Simulation summary

compound & space group & system & method & remark & volume [A^3/atom] & measured \\
\hline
Al$_{2}$GaSb$_{2}$As & Imm2 & +1% biaxial strain in the (001) plane & PW91 & - & 28.2 & - \\
AlSc$_{2}$As$_{3}$ & P$\bar{6}$m2 & - & PET-OMat-S (machine-learned potential) & - & 20.4 & - \\
Ni$_{3}$FeSi$_{2}$ & P$\bar{3}$m1 & at 6 GPa & MACE-MPA-0 (machine-learned potential) & - & 10.6 & - \\
ordered InAl$_{0.5}$Ga$_{0.5}$O$_{3}$ & R3 & +2.4% biaxial strain in the (0001) plane & r²SCAN & - & 11.1 & - \\
Co$_{8}$NbTi$_{3}$ & R3m & - & PET-OMat-S (machine-learned potential) & - & 12.3 & - \\
ordered GaSe$_{0.75}$S$_{0.25}$ & P3m1 & P3m1 order with 17% unlike pairs & PBE+D3(BJ) & - & 23.6 & - \\
WMoO6 & P4/mmm & at 10 GPa & GGA-PBEsol & - & 13.2 & - \\
Cu2CdZnO4 & Cm & - & MACE-MPA-0 (machine-learned potential) & - & 13.1 & - \\
ordered Cs$_{0.5}$Li$_{0.5}$Ge & Imm2 & - & PET-MAD-S 1.6 (machine-learned potential) & doubtful: it relaxed to a cell whose proportions differ from the given one's by over 8% & 45.9 & - \\
CoMnC$_{2}$O$_{6}$ & R$\bar{3}$ & - & PET-OMat-S (machine-learned potential) & - & 10.2 & - \\
HgSeWO6 & P-421m & - & rev-vdW-DF2 & - & 13.8 & - \\
Cu$_{2}$NbTi & P4mm & - & SevenNet-0 (machine-learned potential) & - & 14.7 & - \\
ordered NiGe$_{0.125}$Si$_{0.875}$ & Pm & +3% uniaxial strain along [100] & GGA-PBE & - & 12.5 & - \\
TiZr2Ta5Si4 & Cmm2 & - & GGA-PBEsol & - & 16.4 & - \\
WSTe & Pm & -3% uniaxial strain along [010] & PBE+D3(BJ) & - & 21.1 & - \\
ordered In$_{0.25}$Ga$_{0.75}$Se$_{0.625}$S$_{0.375}$ & P3m1 & - & PET-OMat-S+D3(BJ) (machine-learned potential) & - & 24.5 & - \\
SrCaZr2O6 & P4/mmm & - & r²SCAN & - & 14.1 & - \\
Ni$_{3}$Co & R$\bar{3}$m & +1.5% biaxial strain in the (0001) plane & DFT-LDA & - & 10.2 & - \\
PdPt$_{3}$Ge$_{4}$ & Pm & +1% uniaxial strain along [010] & PET-OMAD-S (machine-learned potential) & - & 16.1 & - \\
Pb$_{3}$Ge$_{5}$ & Pm & - & GGA-PBEsol & - & 29.1 & - \\
SnGeSi$_{4}$ & P3m1 & - & GGA-PBE & - & 23.5 & - \\
PbSi$_{3}$C$_{2}$Ge$_{2}$ & P3m1 & at 6 GPa & GFN1-xTB (tight binding) & - & 16.3 & - \\
Ni$_{4}$YB & P6/mmm & +2.4% biaxial strain in the (10-10) plane & GGA-PBEsol & - & 12.3 & - \\
CeZrNi4 & F-43m & +3% uniaxial strain along [111] & GGA-PBEsol & - & 14.3 & - \\
HfSi$_{7}$C$_{8}$ & Pm & - & r²SCAN & - & 11.0 & - \\
WMoN2 & P-3m1 & +2% biaxial strain in the (10-10) plane & GGA-PBEsol & - & 10.1 & - \\
δ′-Ti$_{2}$N & - & - & r²SCAN & - & 12.6 & volume = 12.58 Å³/atom (diffraction) \\
PbTiSr$_{2}$O$_{6}$ & P4/mmm & at 1.5 GPa & GGA-PBEsol & - & 13.7 & - \\
NiPd$_{2}$Co$_{2}$Fe$_{5}$ & Amm2 & -1% uniaxial strain along [100] & GGA-PBEsol & - & 11.9 & - \\
Pb2TiSnO6 & P4mm & -1% biaxial strain in the (001) plane & GGA-PBEsol & - & 13.0 & - \\
A15 V$_{3}$Si & - & - & GGA-PBEsol & - & 12.7 & volume = 13.30 Å³/atom (diffraction) \\
Al$_{8}$C$_{3}$Si$_{3}$ & Cm & +1% biaxial strain in the (001) plane & GGA-PBE & - & 16.2 & - \\